sodalite-type aluminum orthophosphate (space group P-43n); r²SCAN; average volume per atom 19.4 A^3/atom; vs observed: volume 20.62 Å³/atom (295 K, diffraction)
LiBiCl4 (space group Cmmm); r2SCAN+rVV10; net magnetic moment μ 0.00 Bohr magnetons per atom